Simulation summary

We ran PBE on a neutral Ni monovacancy (V_Ni) in Ni₂Pd in P3̄m1, trigonal (27-site supercell) and found that its mean outward shift of the defect site's first shell of neighbours is -0.017 Å and its largest shift of a host atom is 0.056 Å.
When the (010) surface of Ta2O5 in Cmmm (6.6 Å film) is calculated with PBE, the surface energy is 0.6 J/m2.
We ran PBE+D3(BJ) on a sheet of HfSbCl in P3m1 (1 layer) and found that its formation energy is -0.8 eV/atom.
We ran LAK on Ni substituting for Fe in LaFeSi in P4/nmm (1 in 8) (remark: doubtful: it includes the strain energy of another functional's geometry) and found that its substitution energy is -1.5 eV.
When Al₉Ta₂Ti in Fmmm, orthorhombic is calculated with EAM (force field), the volume is 17 Å³/atom.
We ran PBE on S at the B position (S_B) in Ir₃Zr₂Li₃B in R3m, rhombohedral (site fraction 1/4) (remark: doubtful: it includes the strain energy of another functional's geometry) and found that its substitution energy is 0.2 eV.
When a neutral Hf monovacancy (V_Hf) in hafnium titanate (HfTiO₄) in C2/m, monoclinic (36-site supercell) is calculated with HSEsol, the calculated widest gap near the Fermi level is 2.207 eV, the calculated gap between filled and empty levels is 1.280 eV, the net spin moment of the cell is 2 μB and the largest spin moment on one atom is 0.492 μB. As measured, HfTiO4 (orthorhombic, Pbcn) has an optical gap of 3.42 eV (film, annealed, indirect allowed transition, XPS Hf:Ti 0.38:0.62, optical absorption).
We ran PBE on the (110) surface of Ti2GaAl in Pmmm (6.9 Å film) and found that its density of states within about 0.2 eV of the Fermi level is 1.182 states/eV per atom.
When the (101̄0) face of AlInO₃ in P6₃/mmc, hexagonal (8.5 Å thin film) is calculated with PBEsol, the mean distance to the nearest neighbour is 1.905 Å, the distance between the film's outermost nuclei is 7.662 Å and the shortest distance between two atoms is 1.749 Å.
When Cd₄S₂SeTe in Cm, monoclinic is calculated with r2SCAN, the mean electron effective mass is 0.12 m_e.
When the (010) face of zirconium titanate (ZrTiO₄) in Pc, monoclinic (5.0 Å thin film) is calculated with WC, the calculated smallest direct gap is 3.253 eV. In experiments on bulk ZrTiO4 (alloy, Pbcn), the band gap is 3.65 eV (diffuse reflectance at room temperature).
We ran rigid-ion Morse (force field) on the (001) face of rocksalt zinc(II) oxide (12.8 Å thin film) and found that its surface energy is 1.0 J/m2.
When the (110) face of chromium(III) tantalate (CrTaO₄) in I4₁md, tetragonal (4.6 Å thin film) is calculated with r2SCAN+rVV10, the largest spin moment on one atom is 2.339 μB.
We ran r2SCAN on spinel magnesium scandium sulfide and found that its lattice constant a is 10.66 Å, its density is 2.656 g/cm³, its mean distance to the nearest neighbour is 2.488 Å and its mean distance from Mg to its 4 nearest neighbours is 2.447 Å. Measurements on MgSc2S4 (Fd-3m) find a = 10.627 Å (diffraction).
We ran HSEsol on the (001) surface of diamond-cubic Ge in Fd-3m (4.3 Å film, hydrogen-capped) and found that its ionization energy is 5.9 eV.
We ran vdW-DF-C09 on a neutral Te monovacancy (V_Te) (next to 3 Ta) in TaTiTe₄ in P3̄m1, trigonal (24-atom supercell, elemental reference states) (remark: doubtful: it includes the strain energy of another functional's geometry) and found that its formation energy is 2.7 eV.
When the (010) surface of ScGaN2 in Pmc21 (17.8 Å film) is calculated with PBEsol, the electron affinity is 2.1 eV.
When neutral interstitial Cu (Cuᵢ) in SnSiC₂ in P6₃mc, hexagonal (32-atom supercell, elemental reference states) is calculated with PBEsol, the formation energy is 4.0 eV.
We ran LDA on the (100) face of HgCdS₂ in Pca2₁, orthorhombic (10.8 Å thin film) and found that its electron affinity is 5.0 eV.
When a two-dimensional crystal of 2H-tungsten disulphide (layer count 3) is calculated with rev-vdW-DF2, the cleavage energy is 0.4 J/m2.
When a neutral Ca monovacancy (V_Ca) in calcium dichloride (CaCl₂) in Fm3̄m, cubic (24-site supercell) is calculated with PBE+D3(BJ) (remark: doubtful: the moment doesn't fit the electron count, so bands are partly filled on this k-mesh), the net spin moment of the cell is 1.183 μB and the largest spin moment on one atom is 0.106 μB.
We ran PBEsol on the (100) face of D022 Ni₃V (5.2 Å thin film) and found that its calculated band gap is 0.0 eV.
When the (110) face of nickel monoxide (NiO) in Fm3̄m, cubic (4.3 Å thin film) is calculated with rigid-ion Morse (force field), the surface energy is 2.1 J/m2.
We ran revTPSS on a neutral H monovacancy (V_H) in gamma-magnesium dihydride in Pbcn, orthorhombic (24-site supercell) and found that its net spin moment of the cell is 1.004 μB and its largest spin moment on one atom is 0.044 μB.